Calculated properties

## Au$_{2}$ZnSnS$_{4}$ in I-42m, no. 121
PET-MAD-S 1.6 (machine-learned potential) results
average volume per atom: 22.4 Å^3/atom

## NbO2 in I41/amd
GGA-PBE results
average volume per atom: 12.0 Å^3/atom
measured: NbO2 (I41/a): volume = 11.71 Å³/atom (diffraction)

## InGa$_{3}$Al$_{2}$P$_{6}$ in R3, no. 146, -1% axial strain in the [1-100] direction
PET-MAD-S 1.6+D3(BJ) (machine-learned potential) results
average volume per atom: 20.8 Å^3/atom

## CdHgTe$_{2}$ in P3m1, no. 156
GGA-PBEsol results
average volume per atom: 34.5 Å^3/atom

## GeSi2O6 in C222, +1% biaxial strain in the (010) plane
GGA-PBE results
average volume per atom: 15.0 Å^3/atom

## NbW$_{2}$MoSe$_{8}$ in P-6m2, no. 187
rVV10 results
average volume per atom: 21.7 Å^3/atom

## Zr2Ag in I4/mmm
EAM (force field) results
remark: doubtful: it relaxed to a cell whose proportions differ from the given one's by over 8%
average volume per atom: 21.4 Å^3/atom
measured: volume = 21.08 Å³/atom (diffraction)

## Ga$_{3}$PAsSb in Imm2, no. 44, +2.4% axial strain in the [001] direction
PET-MAD-S 1.6 (machine-learned potential) results
average volume per atom: 24.0 Å^3/atom

## W$_{3}$MoS$_{8}$ in Imm2, no. 44, biaxially strained by +0.8% in the (010) plane
PBE+D3(BJ) results
average volume per atom: 17.6 Å^3/atom

## Be$_{2}$ZnCdO$_{4}$ in Pm, no. 6
MACE-MPA-0 (machine-learned potential) results
average volume per atom: 10.2 Å^3/atom

## orthorhombic MnAs
PET-OMat-S (machine-learned potential) results
remark: not the ground state
average volume per atom: 14.2 Å^3/atom
measured: volume = 16.73 Å³/atom (diffraction)

## CdAlInTe4 in I-4, at 2 GPa
PET-OMat-S+D3(BJ) (machine-learned potential) results
average volume per atom: 31.2 Å^3/atom

## VNbO4 in Cmmm, at 4 GPa
GGA-PBEsol results
average volume per atom: 10.6 Å^3/atom

## baddeleyite TiO$_{2}$, under 16 GPa
PET-MAD-S 1.6 (machine-learned potential) results
average volume per atom: 8.9 Å^3/atom
measured: TiO2 (P21/c) at ambient pressure: volume = 8.68 Å³/atom (diffraction)

## KBiTi$_{2}$O$_{6}$ in I-42m, no. 121
LDA+U results
average volume per atom: 11.4 Å^3/atom

## Sn$_{2}$GeSiO$_{8}$ in C2/m, no. 12
r2SCAN meta-GGA results
average volume per atom: 10.3 Å^3/atom